formula	space group	case	functional	remark	result	measured
hexagonal SiO2	P6_322	pressure: 4 GPa	HSE06@PBE	-	calculated Eg^dir 7.492 eV	SiO2 (P42/mnm) at ambient pressure: optical gap 8.75 eV (single crystal, 290 K, optical absorption threshold)
vacancy-ordered double perovskite Cs2SnI6	-	uniaxially strained by +2% along [111], zero transverse strain	GLLB-SC	-	calculated band gap 1.08 eV	-
VSeO5	Pnma	-	r2SCAN	-	calculated band gap 0.00 eV	-
rhombohedral SnGe2N4	R3m	+2.4% shear, axes [1-100] and [11-20]	PET-OMAD-S (machine-learned potential)	-	strain energy per atom 2.745 meV atom⁻¹; τ 3.190 GPa	-
rhombohedral Hg	R-3m	-	PBE	doubtful	a-axis lattice constant 4.921 Å; lattice parameter c 4.225 Å; ⟨dNN⟩ 3.171 Å	-
Li3As	I4/mmm	on the lattice of Li3Sb	GW (G0W0 from PBEsol)	-	calculated band gap 1.58 eV	-
trigonal CsCrS2O8	P321	-	PBE+U	-	atomic volume 16.9 Å^3/atom	-
tetragonal ordered PbSe0.25Te0.75	P4/mmm	-	PBE	-	atomic volume 34.0 Å^3/atom	-
GeNBr	-	nanosheet	PBEsol	-	VBM depth below vacuum 6.48 eV	-
monoclinic SbFeO2F2	C2/c	under biaxial strain of +1% in the (100) plane	LDA	-	largest local magnetic moment (spin contribution) 4.113 μB	-
monoclinic Mg5ZnO6	C2/m	-	LDA	-	atomic volume 9.3 Å^3/atom	-
monoclinic GaB4P5	Cm	+3.6% shear, axes [001] and [010]	PET-MAD-S 1.6 (machine-learned potential)	-	strain energy per atom 5.812 meV atom⁻¹; τ 3.995 GPa	-
InP	-	under biaxial strain of -1.2% in the (001) plane	r2SCAN	-	hole effective mass mh* harmonically averaged over directions 0.173 m₀	unstrained InP (F-43m): hole mass 0.4 m_e (298 K)
CuAlSiSe4	I-4	-	PBE	-	a-axis lattice constant 5.519 Å; lattice parameter c 10.71 Å; volumetric mass density 4.425 g/cc; ⟨dNN⟩ 2.357 Å	CuAlSiSe4 (tetragonal): density 4.23 g/cm³
ZrNbCN	P4/mmm	-1.5% uniaxial strain along [001], other dimensions held	PBEsol	-	density of states within about 0.2 eV of the Fermi energy 0.352 states/eV per atom; average band velocity magnitude at EF 7.962 10⁵ m/s; strain energy per atom 6.194 meV atom⁻¹; uniaxial tensile stress (negative in compression) -11.39 GPa	-
cubic MnCo3	Pm-3m	-	LDA	doubtful: it includes the strain energy of another functional's geometry	heat of formation 0.21 eV per atom	-
orthorhombic Pb2BiTaO6	Pmm2	-	HSE06@PBE	-	calculated band gap 2.34 eV	-
39R-SiC	-	under biaxial strain of +4.5% in the (0001) plane	PBEsol	-	out-of-plane strain normal to (0001) -0.858 %	-
monoclinic BiSbTe3	Cc	pressure: 1.5 GPa	GLLB-SC	doubtful: the k-points may have missed a band edge, or a crossing of bands	calculated band gap 0.32 eV	-
orthorhombic CaMgF4	Cmc2_1	pressure: 16 GPa	HSE06@PBE	-	calculated band gap 9.65 eV	-
L10 FeNi	P4/mmm	-	PBE	-	heat of formation -0.06 eV per atom	-
orthorhombic ordered WGe0.5Si0.5O4	Cmm2	-	PBE	-	volumetric mass density 8.131 g/cc; ⟨dNN⟩ 1.869 Å; a-axis lattice constant 6.270 Å; lattice parameter b 6.288 Å; lattice parameter c 6.179 Å; W-site bond length averaged over the 6 nearest neighbours 2.028 Å	-
alpha-YAl3	-	under biaxial strain of -2.4% in the (0001) plane	PBEsol	without LO-TO splitting	maximum zone-center phonon frequency (no LO-TO splitting) 316 cm-1	-
rhombohedral ScCoO3	R-3c	-	PBEsol	doubtful	average electron effective mass 3.50 m₀	-
Zn3B2Ge3C2	P-6m2	-	PBEsol	-	calculated band gap 0.00 eV	-
trigonal CSi3	P3m1	ε_[0001] = -1.2%, uniaxial	GFN1-xTB (tight binding)	-	density of states within about 0.2 eV of the Fermi energy 0.036 states/eV per atom; strain energy per atom 1.789 meV atom⁻¹; uniaxial tensile stress (negative in compression) -2.979 GPa	-
Ti2V2Si3Pd	Pm	+1% uniaxial strain along [001]	AM05	-	density of states within about 0.2 eV of the Fermi energy 0.731 states/eV per atom	-
rhombohedral CoNiTi2O6	R3	ε_[0001] = +1.2%, uniaxial	r2SCAN	not the ground state	largest local magnetic moment (spin contribution) 2.521 μB; strain energy per atom 0.974 meV atom⁻¹; uniaxial tensile stress (negative in compression) 2.596 GPa	-
monoclinic LaB3O6	C2/c	under biaxial strain of +2.4% in the (001) plane	PET-OMAD-S (machine-learned potential)	-	strain energy per atom 2.145 meV atom⁻¹; average in-plane stress (tensile positive) 0.734 GPa	-
kesterite-type Cu2ZnSnS4	-	-	RPBE	-	calculated band gap 0.29 eV	-
monoclinic In5BN6	Cm	-	PET-MAD-S 1.6 (machine-learned potential)	-	min. optical phonon freq. at Γ (imag. as negative) -476.9 cm-1	-
orthorhombic VCr3N4	Pmmm	-	PBE+rVV10L	not the ground state; doubtful	density of states within about 0.2 eV of the Fermi energy 0.688 states/eV per atom; spin polarization P close to the Fermi level 27.90 %; largest local magnetic moment (spin contribution) 2.582 μB	-